Computed values

Crystal  Space group  Case  Method  Remark  Result  experiment
rhombohedral magnesium metatitanate  R-3, No. 148  62% unlike-species pairs, R-3 ordering  rigid-ion Morse (force field)  -  mean atomic volume 11 A^3/atom  -
GaB5N3As3  Cm  -  PET-OMAD-S (machine-learned potential)  -  Voigt–Reuss–Hill shear modulus 52.09 GPa; E_Hill 132.2 GPa; polycrystalline Poisson's ratio ν (Hill average) 0.269; longitudinal sound speed in the polycrystalline material 6.060 km/s; shear sound speed (polycrystalline) 3.407 km/s; Debye temperature (elastic) 492.4 K  -
tetragonal C6H8FNTe2  P4_1, No. 76  -  r2SCAN+D3(BJ)  -  mean atomic volume 12 A^3/atom  -
Sn3GeO8  Immm  -  HSE06  -  theoretical lowest direct bandgap 2.977 eV; median energy of optical transitions 11.48 eV  -
orthorhombic C5Nb2Ta3  Immm, No. 71  under biaxial strain of +2.25% in the (010) plane  HSE06  -  theoretical electronic band gap 0.0 eV  -
orthorhombic Ag2PdTe  Cmcm, No. 63  -  HSE06  doubtful: it includes the strain energy of another functional's geometry  E_f -0.2 eV atom⁻¹  -
InGaAl4As4P2  Cm  -  PBEsol  -  E_f -0.4 eV atom⁻¹  -
hexagonal MoNi2  P6_3/mmc, No. 194  -  EAM (force field)  -  Voigt–Reuss–Hill shear modulus 59.86 GPa; E_Hill 159.3 GPa; elastic stiffness coefficient c11 251.5 GPa; elastic stiffness coefficient c12 113.8 GPa; elastic stiffness coefficient c13 106.6 GPa; elastic stiffness coefficient c33 252.2 GPa  -
hexagonal niobium diboride  -  +3% shear deformation between [11-20] and [0001]  HSE06  -  density of states within about 0.2 eV of the Fermi energy 0.275 states/eV per atom; ⟨v_F⟩ 10.29 10⁵ m/s  -
monoclinic CoGaLuO4  Cm, No. 8  under 3 GPa pressure  HSE06  -  net spin moment 0.0 Bohr magnetons per atom  -
tetragonal indium monosulfide  I4/mmm, No. 139  -  LDA  -  mean atomic volume 21 A^3/atom  InS (Pnnm): volume 23.29 Å³/atom (diffraction)
orthorhombic CdO2Sn  Pmm2, No. 25  under 4 GPa pressure  SCAN+rVV10  -  hole effective mass (harmonic mean over directions) 0.360 m0  -
tetragonal FeLi2Ni  P4mm, No. 99  -  LDA  -  density of states within about 0.2 eV of the Fermi energy 0.928 states/eV per atom; ⟨v_F⟩ 2.818 10⁵ m/s; DOS spin polarization near E_F -31.76 %; largest single-site spin moment (m_max) 2.199 Bohr magnetons  -
TiAl2  Cmmm  -  N12  -  mean atomic volume 15 A^3/atom  volume 16.09 Å³/atom (diffraction)
Na3TaF8  C2/c  at 8 GPa  LDA  -  theoretical electronic band gap 5.1 eV  -
KHf3O2  Immm  -  PBEsol  -  mean atomic volume 17 A^3/atom  -
Co3Ni2Si5  P4/mmm  -  PET-OMat-S (machine-learned potential)  -  Voigt–Reuss–Hill shear modulus 29.80 GPa; E_Hill 85.00 GPa; elastic stiffness coefficient c11 206.9 GPa; elastic stiffness coefficient c12 195.0 GPa; elastic stiffness coefficient c13 176.7 GPa; elastic stiffness coefficient c33 214.7 GPa  -
monoclinic Se3TeTiZr  Cm, No. 8  -  r2SCAN+rVV10  -  theoretical electronic band gap 0.0 eV  -
orthorhombic Ag2AlCu2  Imm2, No. 44  -1% [100] uniaxial strain  PBEsol  -  density of states within about 0.2 eV of the Fermi energy 0.268 states/eV per atom; uniaxial stress (tension positive) -0.467 GPa  -
Ti3Ni4  I4/mmm  on the lattice of Ti3Pd4  HSE12s  -  theoretical electronic band gap 0.0 eV  -
cubic Cs3NaNb4O12  Im-3m, No. 229  -  PBEsol  -  polycrystalline Poisson's ratio ν (Hill average) 0.243; longitudinal sound speed in the polycrystalline material 7.402 km/s; shear sound speed (polycrystalline) 4.311 km/s; Debye temperature (elastic) 599.5 K  -
monoclinic mercurous azide  P2_1/c, No. 14  under 1 GPa pressure  rev-vdW-DF2  -  hole effective mass (harmonic mean over directions) 0.685 m0  -
rhombohedral O8Se2SrTl2  R-3m, No. 166  -  SOGGA  -  E_f -1.3 eV atom⁻¹  -
rhombohedral CuGaO6Si2  R3, No. 146  biaxially strained by +2% in the (0001) plane, cell otherwise fixed  LDA  doubtful  hole effective mass (harmonic mean over directions) 3.818 m0  -
tetragonal HfMgRh4Zn2  P4/mmm, No. 123  -  MS-PBEl  -  density of states within about 0.2 eV of the Fermi energy 0.317 states/eV per atom  -
orthorhombic HgMg2Se2Te  Cmc2_1, No. 36  -  WC  -  theoretical electronic band gap 1.4 eV  -
monoclinic Al4AsInPSb3  Cm, No. 8  -  PBEsol  doubtful  effective mass of electrons 0.32 m0  -
hexagonal PtSSe  P6_3mc, No. 186  -  LDA  -  E_f -0.5 eV atom⁻¹  -
Ti2Fe2Rh2GaAl  P-4m2  +2.25% shear strain between [100] and [001]  r2SCAN+rVV10  doubtful: the gap is so narrow that the bands may be crossed or inverted  theoretical lowest direct bandgap 0.142 eV  -
monoclinic PoS2Sn6Te3  C2/m, No. 12  +2.25% [010] uniaxial strain  SOGGA  -  total energy per atom referenced to zero strain 1.584 meV per atom; uniaxial stress (tension positive) 0.798 GPa  -
hexagonal InGaO3  P63/mmc  -  r²SCAN  -  mass density 6.667 g/cm3; mean NN distance 1.992 angstrom; cell parameter a 3.329 angstrom; lattice constant c 12.07 angstrom; average distance from the O site to its first coordination shell 2.077 angstrom  a = 3.31, c = 12.039 Å (diffraction)
hexagonal Ca6Si5SnSr6  P-6, No. 174  under biaxial strain of -1.5% in the (0001) plane  HSE06  -  theoretical lowest direct bandgap 0.417 eV  -